Computed values

Compound, Space group, System, Functional, Volume [Å^3/atom], experimental value
W3ReC3, P3m1, -, r2SCAN+rVV10, 11.0, -
hexagonal Sc2Re3Al intermetallic, #194, -, DFT-r2SCAN, 17.0, -
NaFeC2, Amm2, -, DFT-r2SCAN, 13.0, -
trigonal F4O3PSb, #156, -, r2SCAN+D4, 13.4, -
BaMgPt, Pnma, -, DFT-PBE, 27.0, -
monoclinic BeZrN2 (beryllium zirconium nitride), #14, -, DFT-PBE, 11.7, -
orthorhombic Li2MnVO4 (lithium manganese vanadium oxide), #74, -, r2SCAN+U, 9.3, -
tetragonal arsenic (As), #139, -, DFT-PBE, 22.3, "As (R-3m): volume 21.30 Å³/atom (4 K, diffraction)"
cubic Cs2LiWCl6 (cesium lithium tungsten chloride), #225, -, r2SCAN+rVV10, 25.9, -
rhombohedral CsLi2Tl2Sn2 intermetallic, #166, -, DFT-r2SCAN, 30.8, -
Nowotny–Juza lithium zinc nitride, -, -, DFT-r2SCAN, 9.6, volume 9.67 Å³/atom (diffraction)
triclinic B2MnNdO8, #2, -, r2SCAN+rVV10, 12.9, -
hexagonal TmPtCu3In intermetallic, #194, -, DFT-r2SCAN, 16.6, -
VReF6, P4/mmm, -, r2SCAN+U, 15.9, -
hexagonal BaCdPb intermetallic, #186, -, DFT-r2SCAN, 34.0, -
trigonal LiSbSe2, #164, -, HSEsol, 22.5, -
orthorhombic chromium dioxide (CrO2), #60, -, DFT-r2SCAN, 9.3, CrO2 (P42/mnm): volume 9.50 Å³/atom (diffraction)
rhombohedral K3Au3Sb2 (potassium gold antimonide), #166, -, r2SCAN+rVV10, 29.4, volume 29.83 Å³/atom (diffraction)
orthorhombic NiPdSi (nickel palladium silicide), #62, NSP calculation, DFT-r2SCAN, 12.4, -
monoclinic RbSn intermetallic, #15, -, DFT-PBE, 45.6, "RbSn (I41/acd): volume 41.50 Å³/atom (295 K, diffraction)"
monoclinic Cu3MnO5 (copper manganese oxide), #12, -, DFT-r2SCAN, 10.3, -
TlAgF4, I4/mcm, -, DFT-r2SCAN, 14.2, -
trigonal RbNaCdTe2 (rubidium sodium cadmium telluride), #156, -, HSEsol, 35.1, -
monoclinic Cl2IY2, #12, -, r2SCAN+rVV10, 28.8, -
tetragonal Pb3Hf2O7 (lead hafnium oxide), #139, -, HSE06+D3, 14.6, -
trigonal lithium hexahydroxoplatinate(IV) (Li2Pt(OH)6), #162, -, r2SCAN+rVV10, 7.3, -
orthorhombic LaSTe2, #63, -, optB86b-vdW, 28.5, -
Na3Au5Si2, P-3m1, -, DFT-r2SCAN, 22.7, -
monoclinic AsOs2SbTe2, #4, -, DFT-r2SCAN, 21.4, -
monoclinic LiFeCl4 (lithium iron chloride), #14, -, r2SCAN+U+rVV10, 20.4, -
trigonal IMg2O6Rb, #162, -, DFT-PBE, 17.6, -
rhodochrosite (MnCO3), R-3c, -, r2SCAN+U, 10.3, "volume 10.29 Å³/atom (295 K, diffraction)"